{"compound": "ZrBaP2", "space_group": "R-3m, no. 166", "method": "r2SCAN+SOC", "V/N [A^3/atom]": 25.0}
{"compound": "Re2Mo2SSe7", "space_group": "Cm, no. 8", "method": "r2SCAN+D3(BJ)", "V/N [A^3/atom]": 20.1}
{"compound": "ZnAu2Ba2", "space_group": "C2/m, no. 12", "system": "-1.6% biaxial strain in the (001) plane", "method": "HSE06", "V/N [A^3/atom]": 30.9}
{"compound": "In2CuAg2Ni", "space_group": "P3m1, no. 156", "method": "PBEsol", "V/N [A^3/atom]": 16.1}
{"compound": "Ni2MoSi2", "space_group": "I4/mmm, no. 139", "method": "WC", "V/N [A^3/atom]": 12.4}
{"compound": "YWF6", "space_group": "Fm-3m", "method": "r2SCAN", "V/N [A^3/atom]": 18.7}
{"compound": "Cu6Ni", "space_group": "Fmmm, no. 69", "method": "r2SCAN", "V/N [A^3/atom]": 11.3}
{"compound": "Ga2Rh4CrAl", "space_group": "P4/mmm, no. 123", "system": "at 12 GPa", "method": "PBEsol", "V/N [A^3/atom]": 12.7}
{"compound": "α-CF4", "space_group": "C2/c", "method": "LDA", "V/N [A^3/atom]": 11.0, "experiment": "volume = 13.28 Å³/atom (diffraction)"}
{"compound": "CH5NO2", "space_group": "Pc", "system": "at 2 GPa", "method": "MACE-MPA-0+D3(BJ) (machine-learned potential)", "V/N [A^3/atom]": 8.1}
{"compound": "Cu2PbSeS2", "space_group": "Cc", "method": "r2SCAN", "V/N [A^3/atom]": 22.2}
{"compound": "β-molybdenum monoboride", "method": "PBEsol", "V/N [A^3/atom]": 10.2, "experiment": "MoB (I41/amd): volume = 10.23 Å³/atom (diffraction)"}
{"compound": "La12Zn3Al", "space_group": "P4/mmm", "method": "r2SCAN", "V/N [A^3/atom]": 30.5}
{"compound": "Y3TaSe7", "space_group": "Cmcm", "method": "r2SCAN", "V/N [A^3/atom]": 26.6}
{"compound": "C4Te6", "space_group": "P21/c", "system": "at 2 GPa", "method": "HSE06+D3(BJ)", "V/N [A^3/atom]": 22.7}
{"compound": "PtCdLa2O6", "space_group": "R-3, no. 148", "system": "+1.2% uniaxial strain along [1-100]", "method": "r2SCAN", "V/N [A^3/atom]": 13.8}
{"compound": "Zr3S5Se", "space_group": "P3m1, no. 156", "method": "rev-vdW-DF2", "V/N [A^3/atom]": 22.6}
{"compound": "barium cuprate (BaCuO2)", "space_group": "Cmmm, no. 65", "system": "+0.8% uniaxial strain along [010]", "method": "WC", "V/N [A^3/atom]": 15.1}
{"compound": "InSc2YC", "space_group": "P4/mmm, no. 123", "method": "r2SCAN", "V/N [A^3/atom]": 20.5}
{"compound": "GaPbFe2Mn4", "space_group": "P-4m2, no. 115", "method": "SevenNet-l3i5 (machine-learned potential)", "remark": "not the ground state; doubtful: it relaxed to a cell whose proportions differ from the given one's by over 8%", "V/N [A^3/atom]": 13.9}
{"compound": "PbGa4Zn3Sr2", "space_group": "P-4m2, no. 115", "system": "-0.8% uniaxial strain along [110]", "method": "r2SCAN", "V/N [A^3/atom]": 21.8}
{"compound": "AlNi2Ti", "space_group": "P4/mmm, no. 123", "method": "BEEF-vdW", "V/N [A^3/atom]": 13.1}
{"compound": "PtPd3Ni2Si3", "space_group": "Amm2", "system": "+0.75% biaxial strain in the (001) plane", "method": "PET-OMat-S (machine-learned potential)", "V/N [A^3/atom]": 13.5}
{"compound": "AlNbO4", "space_group": "Cmcm", "method": "PBEsol", "V/N [A^3/atom]": 11.8}
{"compound": "NbFeLaBaO6", "space_group": "I-4, no. 82", "method": "MACE-MPA-0 (machine-learned potential)", "V/N [A^3/atom]": 14.1}
{"compound": "TlBiF6", "space_group": "R-3, no. 148", "method": "PET-MAD-S 1.6 (machine-learned potential)", "V/N [A^3/atom]": 16.8}
{"compound": "CrVB8", "space_group": "Pmn21, no. 31", "system": "at 8 GPa", "method": "SevenNet-0 (machine-learned potential)", "V/N [A^3/atom]": 7.4}
{"compound": "GaSeO", "space_group": "P1, no. 1", "method": "MACE-MPA-0 (machine-learned potential)", "remark": "doubtful", "V/N [A^3/atom]": 17.2}
{"compound": "NbCo4Al3", "space_group": "I4/mmm", "system": "+2% biaxial strain in the (001) plane", "method": "MACE-MPA-0 (machine-learned potential)", "V/N [A^3/atom]": 12.5}
{"compound": "PbZnO3", "space_group": "R32, no. 155", "system": "R32 order with 71% unlike pairs", "method": "MACE-MPA-0 (machine-learned potential)", "V/N [A^3/atom]": 12.8}
{"compound": "Mg3Ni6V2Ta", "space_group": "Cmmm, no. 65", "method": "PET-OMat-S (machine-learned potential)", "V/N [A^3/atom]": 13.3}
{"compound": "Ta5Cr4Co", "space_group": "P4/mmm", "method": "PBEsol", "V/N [A^3/atom]": 14.2}